Calculated properties

Q: What does OFR2 give for NiSc2Mg2 (I4/mmm)?
A: The E_form is -0.2 eV per atom.

Q: What does DFT-PBEsol give for PbHf2C (P6_3/mmc) (+0.75% biaxial strain parallel to (0001))?
A: The near-Fermi-level density of states (DOS, window half-width ≈ 0.2 eV) is 0.378 states/eV per atom, the energy difference ΔE with respect to the unstrained lattice is 1.705 meV atom⁻¹ and the average in-plane normal stress (+ tensile, − compressive) is 2.115 GPa.

Q: What does DFT-PBEsol give for CdAgRbTe2 (I-4m2)?
A: The E_form is -0.5 eV per atom.

Q: What does hybrid DFT (HSE06) give for CuGaO2 (I-42d) (remark: doubtful: it includes the strain energy of another functional's geometry)?
A: The energy relative to the P63/mmc phase is 134.8 meV atom⁻¹.

Task: estimate the DD-RSH-CAM result for MgLu2HfO6 (R-3).
Answer: calculated bandgap energy 7.3 eV

Q: What does DFT-PBEsol give for BaScMg (Imma)?
A: The near-Fermi-level density of states (DOS, window half-width ≈ 0.2 eV) is 1.652 states/eV per atom, the arithmetic mean of the Voigt and Reuss shear moduli is 9.18 GPa, the Young's modulus (Voigt–Reuss–Hill average) is 24.54 GPa, the free-carrier plasma energy averaged over all directions is 2.658 eV, the direction-averaged ρλ is 16.52 10⁻¹⁶ Ω m² and the Poisson's ratio (Voigt–Reuss–Hill average) is 0.336.

Q: What does hybrid DFT (HSE06) give for ordered AlP0.25As0.75 (Amm2) (at 4 GPa)?
A: The calculated minimum direct band gap is 2.016 eV.

Task: estimate the DFT (r2SCAN) result for BaSr3Zn2 (P4mm) (-1% uniaxial strain along [001]).
Answer: near-Fermi-level density of states (DOS, window half-width ≈ 0.2 eV) 0.832 states/eV per atom, energy difference ΔE with respect to the unstrained lattice 0.352 meV atom⁻¹ and uniaxial normal stress (compression negative) -0.317 GPa

Task: estimate the DFT-PBEsol result for WTiPd4 (P4/mmm).
Answer: ρ_calc 12.33 g/cc, mean nearest-neighbour distance 2.703 Å, lattice constant a 2.772 Å, unit-cell parameter c 11.52 Å and average distance from the Ti site to its 12 nearest neighbors 2.713 Å

Task: estimate the DFT (LDA) result for WGeSi (I4mm).
Answer: mean atomic volume 14 Å³ per atom

Task: estimate the vdW-DF-C09 result for CsAsS2 (R-3m).
Answer: frequency of the lowest Γ-point optical mode (negative values denote imaginary frequencies) 45.12 cm⁻¹

Task: estimate the PET-MAD-S 1.6 (machine-learned potential) result for Al7P2As3Sb2 (R3m).
Answer: mean atomic volume 24 Å³ per atom

Task: estimate the DFT-PBEsol result for In2SbGaAlAs5 (Cm) (+3% uniaxial strain along [001]).
Answer: mean atomic volume 27 Å³ per atom

Q: What does DFT-PBEsol give for Nb3Sb (Pm-3n) (at 2 GPa) (remark: without LO-TO splitting)?
A: The highest-frequency Γ mode without LO–TO splitting is 254 cm⁻¹.
In the lab, Nb3Sb (Pm-3n) at ambient pressure shows a highest zone-centre phonon of 257 cm⁻¹ (single crystal, 283 K, Raman scattering).

Q: What does DFT (r2SCAN) give for Ga3NSbAs (Cc)?
A: The calculated bandgap energy is 0.0 eV.

Q: What does DFT (r2SCAN) give for Cs2GeCl5I (I4mm) (-0.75% biaxial strain parallel to (110))?
A: The frequency of the lowest Γ-point optical mode (negative values denote imaginary frequencies) is 38.49 cm⁻¹, the average ε∞ is 3.076 and the isotropically averaged refractive index n(λ → ∞) is 1.754.